- CaAl<sub>2</sub>Se<sub>4</sub> (I422): PBEsol bulk modulus 38 GPa
- K<sub>2</sub>VBr<sub>6</sub> (Fm-3m), (111) surface plane, thickness t = 5.9 Å: r2SCAN+SOC surface energy 0.1 J/m2
- Ti<sub>2</sub>Pd<sub>3</sub>Ag (P4/mmm), neutral He<sub>i</sub>, 24-atom supercell: r2SCAN density of states within about 0.4 eV of the Fermi level 0.885 states/eV per atom
- Ca<sub>2</sub>V<sub>2</sub>O<sub>7</sub> (C2/m), (110) surface plane, thickness t = 16.7 Å: HSE06 mean distance to the nearest neighbour 1.799 Å, distance between the film's outermost nuclei 15.77 Å, shortest distance between two atoms 1.660 Å
- BaNi<sub>2</sub>Ge (R-3m), (11-20) surface plane, thickness t = 8.2 Å: HSE06 work function 2.8 eV
- Sn<sub>3</sub>Te<sub>4</sub> (R-3m), neutral Te<sub>i</sub>, 28-atom supercell: LDA density of states within about 0.4 eV of the Fermi level 0.457 states/eV per atom
- YAlSi, (110) film, about 7 Å thick (on the ordered crystal's own axes), with Ga for the outermost Al: HSE06 work function 3.9 eV
- Ru<sub>2</sub>Ni<sub>6</sub>SiGe<sub>3</sub> (Pm): PET-OMat-S (machine-learned potential) transverse speed of sound in a polycrystal 2.425 km/s, elastic Debye temperature 351.8 K
- InGaSe<sub>2</sub> (Pmma), two-dimensional crystal, 1L: LDA electron affinity 4.3 eV
- MoNi<sub>3</sub> (Pmmn), (001) surface plane, thickness t = 13.2 Å: PBEsol work function 4.6 eV
- Ti2Sn (I4/mmm): r2SCAN+SOC volume 18 Å³/atom [lab value: Ti2Sn (P63/mmc): volume = 17.81 Å³/atom (diffraction)]
- MgCu2Zn6 (C2/m): HSE06 (remark: doubtful: it includes the strain energy of another functional's geometry) formation energy 0.0 eV/atom
- Fe5GaAl4 (P4/mmm), (110) surface, 8.1 Å film: HISS (remark: doubtful: it includes the strain energy of another functional's geometry) surface energy 0.4 J/m2
- La2Ru3Ni (R-3m): r2SCAN+rVV10 density of states within about 0.4 eV of the Fermi level 0.839 states/eV per atom
- Sc<sub>2</sub>O<sub>2</sub>ClBr (Pmm2), two-dimensional crystal, 1L: HISS calculated smallest direct gap 5.712 eV, hole mass (harmonic mean over directions) 1.006 m_e
- Sc<sub>4</sub>InAlN<sub>6</sub> (Pmm2), Pb<sub>In</sub>, site fraction 1/4: PBEsol substitution energy 2.5 eV
- BaMg<sub>3</sub>Ga<sub>2</sub> (C2/m), (100) surface plane, thickness t = 7.7 Å: HSE03 work function 3.2 eV
- Ba<sub>2</sub>HgAsSb (P2<sub>1</sub>/m), (010) surface plane, thickness t = 9.4 Å: optB88-vdW calculated smallest direct gap 0.898 eV
- Hf6ZrTi2 (P6/mmm): PBEsol bulk modulus 113 GPa
- TiNb (P4/mmm), (110) surface, 9.7 Å film: HSE12 calculated band gap 0.0 eV
- SnSi<sub>5</sub>C<sub>4</sub>Ge<sub>2</sub> (Pmm2), B<sub>C</sub> (site 1 of 4), site fraction 1/16: HSE06 substitution energy -0.6 eV
- Ti<sub>4</sub>V<sub>9</sub> (R-3m), neutral v<sub>Ti</sub> (16-fold site), in the titanium-rich limit, using a cell of 52 atoms: r2SCAN formation energy 4.0 eV
- Fe<sub>3</sub>Pt<sub>4</sub>Ni<sub>2</sub> (C2/m), (100) surface plane, thickness t = 15.7 Å: PBEsol surface energy 2.4 J/m2
- Sc<sub>4</sub>Co<sub>2</sub>Au, (0001)-oriented slab, ca. 14 Å thick, in the ordered crystal's own setting, outermost Sc sites occupied by Zr: MS1 density of states within about 0.2 eV of the Fermi level 0.527 states/eV per atom
- CaPt<sub>5</sub>Sb (P-1), neutral V<sub>Pt</sub> (12-fold site), 42-atom supercell: HSE06 density of states within about 0.4 eV of the Fermi level 0.432 states/eV per atom
- Pd<sub>3</sub>In (Pm-3m), (311) surface plane, thickness t = 3.6 Å: vdW-DF-C09 (remark: doubtful: it includes the strain energy of another functional's geometry) surface energy 1.9 J/m2
- Nb2RhAu2 (Immm), (010) surface, 8.0 Å film: r2SCAN work function 4.5 eV
- SnS (P2<sub>1</sub>/m): M06-SX median energy of the optical transitions 3.300 eV
- In<sub>2</sub>Al<sub>5</sub>GaB<sub>2</sub>P<sub>10</sub> (Cm): HSE06 (remark: doubtful: it includes the strain energy of another functional's geometry) energy of mixing from InGa3BP5 and InAl3BP5 in the R3m structure 0.190 meV/atom
- Zr<sub>4</sub>ZnGaC<sub>2</sub> (P-6m2): SevenNet-l3i5 (machine-learned potential) (remark: without LO-TO splitting) highest zone-center phonon 489 cm-1
- Ni<sub>2</sub>AuInSb (P3m1), neutral V<sub>Au</sub>, 45-atom supercell: OFR2 density of states within about 0.4 eV of the Fermi level 0.463 states/eV per atom
- CsHg<sub>2</sub>InSe<sub>4</sub> (I222): HSE06 calculated band gap 2.5 eV